DFT results

formula; symmetry; system; functional; remark; result; experimental value
rhombohedral Cs₂Ba₂Au₇Sn₂(0001) surface; #166; -; DFT (PBE); -; surface energy 0.13 J/m2; -
c-BN with 10^19.2 cm⁻³ of Be incorporated during growth (1400 °C, anion share 1, 10^−3.5 bar hydrogen) and a subsequent anneal at 575 °C; -; -; our DFT code (r²SCAN); hydrogen from H2 or its compound with the anion, whichever gives it the lower chemical potential; "log10 of the holes per cm³ 18.57; acceptor level 0.174 eV; supersaturation -0.0404 eV"; -
wurtzite-derived Zn₃MoN₄; -; -; HSE06 hybrid DFT; -; calculated band gap 3.29 eV; -
orthorhombic LaScO₃; -; -; r²SCAN+rVV10; -; net moment 0.00 μB/atom; -
cubic ThMg; #221; -; r2SCAN meta-GGA; -; energy of formation 0.09 eV/atom; -
Si: the Si(001) surface with 3 O and 1 H added, structure c69aaf; -; -; our DFT code (PBEsol); -; energy from the start -0.05 eV; -
B2 HfPt; Pm-3m; -; r2SCAN meta-GGA; -; energy of formation -1.01 eV/atom; HfPt (phase not stated): formation enthalpy -226.7 kJ/mol (crystal structure not reported)
tetragonal Ti₅CuSb₂(100) surface; #140; -; r2SCAN meta-GGA; -; surface energy 1.45 J/m2; -
Sr2O(O2); P4/mmm; -; r²SCAN+rVV10; -; "density 4.72 g/cm³; energy above competing phases 78 meV/atom; cohesive energy 4.92 eV/atom"; -
CdSe; Fm-3m; -; DFT (PBE); -; net moment 0.00 μB/atom; -
cubic Pt₂Au(111) surface; #227; differently terminated; DFT (PBE); perhaps lowered by a distortion; surface energy 0.99 J/m2; -
ZnTe, doped with 10^19.25 cm⁻³ As, grown at 1000 °C with anion share 0.45; -; -; VASP (PBEsol with hybrid band edges); -; "log10 of the holes per cm³ 19.24; log10 of the compensating charge per cm³ 17.35; supersaturation -0.0334 eV"; -
co-doped GeSi alloy (Si fraction 10%, Ga doping 10^20.45/cm³, Sb doping 10^20/cm³, growth temperature 900 °C); -; -; our DFT code (r²SCAN); -; "log10 of the holes per cm³ 20.26; acceptor level 0.0116 eV; log10 of the solubility per cm³ 20.97"; -
monoclinic PtSnO₄; #14; -; r²SCAN+rVV10; -; volume 11.4 Å³/atom; -
hexagonal TiAlB₄; #191; -; r2SCAN meta-GGA; -; net moment 0.00 μB/atom; -
tetragonal Hf₂CuSb₃; #115; -; r²SCAN+rVV10; -; volume 21.4 Å³/atom; volume 22.03 Å³/atom (diffraction)
Cu₂O with 10^17.5 sodium dopant atoms per cubic centimetre, synthesized at 670 °C with the anion share set to 1; -; -; HSE06 defect energies in mass-action equilibrium; an upper limit; log10 of the compensating charge per cm³ 12; -
antiperovskite La₃AlN(111) surface; -; -; r²SCAN+rVV10; -; work function 3.24 eV; -
orthorhombic CsCaAs; #62; -; HSE06 hybrid DFT; -; calculated band gap 2.32 eV; -
tetragonal ZrPd₈; #139; -; r2SCAN meta-GGA; -; "density 11.28 g/cm³; energy above competing phases -20 meV/atom; cohesive energy 4.72 eV/atom; states at Fermi level 0.82 per eV per atom"; -
tetragonal KTaN₂; #129; -; PET-OMat, on slabs that it relaxed and DFT didn't; -; "mean surface energy of the equilibrium shape, from slabs that a learned potential alone relaxed 0.40 J/m²; share of the equilibrium shape on its main form of face, from slabs that a learned potential alone relaxed 71 %; flatness of the equilibrium shape, from slabs that a learned potential alone relaxed 4.7; elongation of the equilibrium shape, from slabs that a learned potential alone relaxed 1; sphericity of the equilibrium shape, from slabs that a learned potential alone relaxed 0.62"; -
monoclinic NdPaN₂Se(111̄) surface; #10; -; r2SCAN meta-GGA; 4f levels left out; ionization energy 4.92 eV; -
Au2IBr; Cmme; -; r²SCAN+rVV10; -; "density 8.43 g/cm³; cohesive energy 2.71 eV/atom"; -
orthorhombic Be₂ThSe₄; #21; -; rev-vdW-DF2; -; volume 21.9 Å³/atom; -